wurtzite GaN (P63mc), (10-10)-oriented surface, 5.6 Å film | HSE06@PBE | computed band gap 2.9 eV [observed: bulk GaN (wurtzite, P63mc): band gap 3.4 eV (at Γ)]
ordered Sc0.5Ga0.5N (P3m1) | GLLB-SC | computed band gap 3.7 eV
AlBN2 (P3m1), (11-20)-oriented surface, 7.2 Å film | PBE | computed band gap 2.4 eV
beta-MoSi2 | HSE06 | computed band gap 0.5 eV
ordered Sc0.5Al0.5N (P4/mmm) | WC | computed band gap 0.6 eV
TaN (P-62m) | PW91 | computed band gap 0.0 eV [observed: band gap 0 eV (ε, hexagonal, a metal, no gap)]
K2Ge2CS (P3m1), (11-20)-oriented surface, 7.0 Å film | PBEsol+D3(BJ) | computed band gap 0.3 eV
beta-Ge3N4 | LDA | computed band gap 2.3 eV
InAlPSb (P3m1) | PBEsol (remark: doubtful: the gap is so narrow that the bands may be crossed or inverted) | computed band gap 0.1 eV
NbMo2S3Se3 (Cm) | LDA | computed band gap 0.0 eV
LaYO3 (C2/m), (001)-oriented surface, 22.9 Å film | r2SCAN | computed band gap 4.0 eV
CuP2 (P21/c), (001)-oriented surface, 13.9 Å film | PBEsol (remark: doubtful: the gap is so narrow that the bands may be crossed or inverted) | computed band gap 0.1 eV [observed: bulk CuP2 (P21/c): band gap 1.51 eV (optical absorption edge at room temperature)]
Rb3NaMg4F12 (Im-3m) | PBE | computed band gap 6.7 eV
GeSi2N4 (P21/m) | revTPSS | computed band gap 3.8 eV
monoclinic CaC2-II, (010)-oriented surface, 6.1 Å film | PBE0@PBE | computed band gap 4.1 eV
HfGeO4 (Cmmm), (100) surface, 12.9 Å film | PBE | computed band gap 1.4 eV
WMo4 (C2/m), (100) surface, 12.9 Å film | PBE | computed band gap 0.0 eV
Li3As (P6/mmm), (11-20)-oriented surface, 9.0 Å film | PBE | computed band gap 1.1 eV
Sn2GeSeTe2 (P3m1) | PBEsol | computed band gap 0.2 eV
Sn3Ge2Si (P3m1), (11-20) surface, 4.3 Å film, hydrogen-capped | PBE | computed band gap 1.6 eV
Cs2NaBr3 (P-3m1), (11-20) surface, 9.5 Å film | HSE06@PBE | computed band gap 5.0 eV
ordered Zr0.5Hf0.5N (P-6m2) | PBE | computed band gap 0.0 eV
AlSc2InN4 (P2/m) | HSE06 | computed band gap 2.6 eV
Na2CdSnS4 (I-42m), (001)-oriented surface, 16.4 Å film | PBEsol | computed band gap 0.6 eV
Cs4SnTeS3 (R3m) | PBEsol | computed band gap 1.8 eV
ordered AlSb0.25As0.75 (P-43m) | PBE+D3 | computed band gap 0.8 eV
LiSi2N3 (Cmc21), (110)-oriented surface, 13.7 Å film | r2SCAN | computed band gap 4.2 eV [observed: bulk LiSi2N3 (Cmc21): optical gap 6.4 eV (the energy of exciton creation, at an unstated temperature, by diffuse reflectance)]
NaH (Fm-3m) | vdW-DF-cx | computed band gap 3.9 eV
akimotoite (MgSiO3) | PBE0 | computed band gap 8.4 eV [observed: MgSiO3 (enstatite, Pbca): band gap 8.8 eV (300 K, normal-incidence specular reflectance)]
ordered AlAs0.5Sb0.5 (R3m), (11-20)-oriented surface, 6.3 Å film | HSE06@PBE | computed band gap 0.7 eV
InAs, (110)-oriented film, about 11 Å thick | PBE0@PBE | computed band gap 1.8 eV
AuCu2Sn3 (C2/m), (110) surface, 12.4 Å film | LDA | computed band gap 0.0 eV